Compound  Symmetry  lab value  Theory  Volume [Å³ per atom]
Ge2ScGaTe5  P3m1  -  rVV10  30
Ba3GeO5  I4/mcm  -  rigid-ion Morse (force field)  18
Lu3InAl4O12  R3  -  SevenNet-l3i5 (machine-learned potential)  10
Ga4AlAs5  Imm2  -  r²SCAN  23
silicon  Ia-3  volume = 18.26 Å³/atom (diffraction)  PBE  18
ScGa3O6  R3  -  PBEsol  10
Hg6MgZnS6Se2  Cm  -  r²SCAN  26
Fe2NiPt5  I4/mmm  -  PET-OMat-S (machine-learned potential)  14